Na2HPO4 [Pmn21] by DFT (PBEsol) => volume 13.1 Å³/atom
K₂Ag₃BH₄ [P3] by DFT (r2SCAN) => volume 19.4 Å³/atom
Rh3Ge [Pm-3m] by DFT (r2SCAN) => volume 13.8 Å³/atom
YAlSi [Cmcm] by r2SCAN+rVV10 => volume 19.5 Å³/atom; vs experimental value: volume = 19.57 Å³/atom (diffraction)
Th₂N₂ClF [P4/nmm] by DFT (r2SCAN) => volume 17.8 Å³/atom
Rb₂AuGaF₆ [I4/mmm] by hybrid DFT (HSE06) => volume 18.0 Å³/atom
wurtzite AlN [P6₃mc] by r2SCAN+rVV10 => volume 10.4 Å³/atom; vs experimental value: volume = 10.43 Å³/atom (diffraction)
PdPo3Te2 [P-3m1] by DFT (r2SCAN) => volume 30.5 Å³/atom
CsBaAu₄ [P6/mmm] by DFT (r2SCAN) => volume 30.9 Å³/atom
LaRhSb [Pnma] by r2SCAN+rVV10 => volume 23.2 Å³/atom
PdGeS [Pmn2₁] by r2SCAN+rVV10 => volume 17.5 Å³/atom
LuFeB₂ [Pnma] by DFT (r2SCAN) => volume 11.1 Å³/atom
InBr [Cmcm] by r2SCAN+rVV10 => volume 31.1 Å³/atom; vs experimental value: volume = 32.67 Å³/atom (diffraction)
Ra₂YSbO₆ [Fm3̄m] by r2SCAN+rVV10 => volume 15.3 Å³/atom
BaMg2NiH8 [P-3m1] by r2SCAN+rVV10 => volume 10.1 Å³/atom
Heusler Rh₂CuSn by DFT (r2SCAN) => volume 14.6 Å³/atom; vs experimental value: volume = 14.51 Å³/atom (diffraction)
ZrTc [Pm3̄m] by DFT (r2SCAN) => volume 17.6 Å³/atom
ScRuP [Pnma] by r2SCAN+rVV10 => volume 14.9 Å³/atom
KH2Cl3 [P21] by r2SCAN+rVV10 => volume 22.1 Å³/atom
Sr₄Al₆O₁₁Te [Cm] by DFT (r2SCAN) => volume 18.4 Å³/atom
CaBeSi₂ [Cmcm] by r2SCAN+rVV10 => volume 16.8 Å³/atom
Th₃AlH [Pm3̄m] by DFT (r2SCAN) => volume 24.0 Å³/atom
NaNbMoO₆ [P2₁] by DFT (r2SCAN) => volume 12.6 Å³/atom
SnI₂O₆F₂ [P2₁] by r2SCAN+rVV10 => volume 14.4 Å³/atom; vs experimental value: volume = 14.82 Å³/atom (293 K, diffraction)